r²SCAN gives Zr2Ti2Hf3Si5 (space group No. 5) (external pressure of 3 GPa) a volume of 17.2 Å³ per atom.
PBEsol gives BaSrZr2O6 (space group No. 123) a volume of 14.3 Å³ per atom.
vdW-DF predicts that Rb (space group Im-3m) has a volume of 75.3 Å³ per atom. As measured, it has a volume of 88.14 Å³/atom (77 K, diffraction).
rev-vdW-DF2 gives β-SnS (space group Cmcm) (+1.2% uniaxial strain along [001]) a volume of 24.2 Å³ per atom. Measurements on unstrained SnS (Pnma) find a volume of 24.19 Å³/atom (diffraction).
MACE-MPA-0 (machine-learned potential) gives Fe3Co5 (space group No. 25) (under uniaxial strain of +0.75% in the [001] direction) a volume of 11.5 Å³ per atom.
MACE-MPA-0 (machine-learned potential) gives ZnSiO3 (space group C2/m) (+3% uniaxial strain along [010]) a volume of 10.1 Å³ per atom. Experimentally, unstrained ZnSiO3 (C2/c) has a volume of 11.05 Å³/atom (diffraction).
PBEsol gives Cu4In3GaO8 (space group No. 10) (under uniaxial strain of +1% in the [100] direction) a volume of 13.0 Å³ per atom.
PBEsol predicts that Na8IrPtO8 (space group No. 83) (under uniaxial strain of +2.4% in the [110] direction) has a volume of 13.4 Å³ per atom.
r²SCAN predicts that HfZrVN3 (space group No. 156) (-0.8% biaxial strain parallel to (0001)) (remark: doubtful) has a volume of 10.7 Å³ per atom.
PBE predicts that CoPd (space group No. 166) (under uniaxial strain of +2.25% in the [0001] direction) has a volume of 13.5 Å³ per atom.
PET-MAD-S 1.6 (machine-learned potential) gives YCd2 (space group No. 191) (+4.5% biaxial strain parallel to (11-20)) a volume of 25.6 Å³ per atom. In the lab, unstrained YCd2 (P-3m1) shows a volume of 24.09 Å³/atom (diffraction).
r²SCAN predicts that Zn2SnGeO6 (space group No. 146) has a volume of 10.7 Å³ per atom.
PBEsol predicts that Ru5Cu2Al7 (space group No. 123) (+0.8% biaxial strain parallel to (001)) has a volume of 13.2 Å³ per atom.
PET-OMat-S (machine-learned potential) predicts that Hf4CN3 (space group No. 166) (under uniaxial strain of +1% in the [0001] direction) has a volume of 11.9 Å³ per atom.
PET-MAD-S 1.6 (machine-learned potential) gives GeHf5N8 (space group No. 6) a volume of 15.2 Å³ per atom.
PBE gives AuCdPb8 (space group No. 21) a volume of 31.3 Å³ per atom.